## AlB2-type hafnium diboride (P6/mmm, No. 191), +2.4% (0001) biaxial strain
r²SCAN results
V/N: 10 Å^3/atom
measured: unstrained HfB2 (P6/mmm): volume 9.90 Å³/atom (diffraction)

## CuIn2PS2 (I-4m2, No. 119), at a pressure of 4.5 GPa
PET-OMat-S (machine-learned potential) results
V/N: 22 Å^3/atom

## ordered Na0.5Li0.5AuTe (P-3m1, No. 164)
GGA-PBE results
V/N: 26 Å^3/atom

## PbSnAs2 (R3m)
PBE+D3(BJ) results
V/N: 34 Å^3/atom

## Bi4GeTe7 (P-3m1, No. 164)
GFN1-xTB (tight binding) results
V/N: 29 Å^3/atom

## PbTe4Zn3 (P6_3mc, No. 186)
r²SCAN results
V/N: 33 Å^3/atom

## AlGa4InSb6 (P3m1, No. 156)
GGA-PBE results
V/N: 31 Å^3/atom

## thorium germanate (I4_1/a, No. 88), -0.75% (001) biaxial strain
GGA-PBEsol results
V/N: 13 Å^3/atom
measured: unstrained ThGeO4 (I41/amd): volume 14.24 Å³/atom (diffraction)

## Li2O3Te3V2 (R3, No. 146)
GGA-PBEsol results
V/N: 18 Å^3/atom

## NbS8TiW2 (P3m1, No. 156), +1% (0001) biaxial strain
PBE+D3(BJ) results
V/N: 18 Å^3/atom

## ordered CuIn0.5Ga0.5Se2 (I-4, No. 82), -2% (001) biaxial strain
PET-MAD-S 1.6 (machine-learned potential) results
V/N: 23 Å^3/atom

## pyrite iridium ditelluride, under uniaxial strain of +1.5% in the [111] direction
PET-MAD-S 1.6 (machine-learned potential) results
V/N: 23 Å^3/atom
measured: unstrained IrTe2 (C2): volume 23.77 Å³/atom (100 K, diffraction)

## Ag3Ni3Sn2 (Pm, No. 6)
PET-OMat-S (machine-learned potential) results
V/N: 16 Å^3/atom

## LaLiOS (P4/nmm)
GGA-PBE results
V/N: 18 Å^3/atom

## MoGeSi (I4mm), +3% uniaxial strain along [110]
GGA-PBE results
V/N: 15 Å^3/atom

## face-centered cubic tantalum metal
GGA-PBEsol results
V/N: 18 Å^3/atom
measured: Ta (P-421m): volume 18.44 Å³/atom (295 K, diffraction)

## O6SnSr2Ti (Pmm2, No. 25)
SevenNet-l3i5+D3(BJ) (machine-learned potential) results
V/N: 13 Å^3/atom

## Ruddlesden-Popper Ba2SnO4 (I4/mmm), -1.5% biaxial strain in the (001) plane
GGA-PBEsol results
V/N: 16 Å^3/atom
measured: unstrained Ba2SnO4 (I4/mmm): volume 16.17 Å³/atom (diffraction)

## ordered Ga0.75Al0.25N (P3m1, No. 156)
DFT-LDA results
V/N: 11 Å^3/atom

## strontium lanthanum gallate (I4mm, No. 107), -1.5% (100) biaxial strain
r²SCAN results
V/N: 13 Å^3/atom

## lithium metagermanate (Cmc2_1, No. 36), +1% (010) biaxial strain
GGA-PBE results
V/N: 11 Å^3/atom
measured: unstrained Li2GeO3 (Cmc21): volume 10.66 Å³/atom (diffraction)

## NaMgAs (P4/nmm)
revPBE results
V/N: 24 Å^3/atom
measured: volume 23.18 Å³/atom (diffraction)

## ordered K0.5Na0.5AlTe2 (I422, No. 97), under uniaxial strain of +3% in the [001] direction
GGA-PBEsol results
V/N: 30 Å^3/atom

## Cu2CdSiTe4 (I-42m)
PET-OMat-S (machine-learned potential) results
V/N: 29 Å^3/atom